Calculated properties

CaCdZnS3 (space group P3m1), +2% biaxial strain in the (0001) plane
functional: PBE
strain energy: 4.632 meV/atom
mean in-plane stress (negative in compression): 1.543 GPa

SrTiO3 (space group P4mm), -0.8% biaxial strain in the (001) plane
functional: rigid-ion Morse (force field)
remark: doubtful
average volume per atom: 12.0 Å³/atom
expt.: unstrained SrTiO3 (Pm-3m): volume = 11.91 Å³/atom (diffraction)